When InSbSe$_{2}$ in I4/mcm, tetragonal is calculated with PBE+D3(BJ) (remark: doubtful), the electronic density of states near the Fermi level (within about 0.2 eV) is 0.184 states/eV per atom.
When LaYAl$_{2}$O$_{6}$ in P$\bar{3}$m1, trigonal is calculated with SCAN (remark: doubtful: it includes the strain energy of another functional's geometry), the enthalpy of formation is -3.5 eV per atom.
We ran GGA-PBEsol on Cs2NaLaCl6 in P4/mmm and found that its enthalpy of formation is -2.2 eV per atom. When Cs2NaLaCl6 (ideal cryolite (elpasolite), cubic, Fm-3m) is measured, the formation enthalpy is -2391 kJ/mol, or -2.478 eV/atom (single crystal, 298 K, solution calorimetry with thermochemical cycle).
We ran PET-OMat-S (machine-learned potential) on ordered CdSe$_{0.5}$Te$_{0.5}$ in R3m, rhombohedral and found that its enthalpy of formation is -0.5 eV per atom.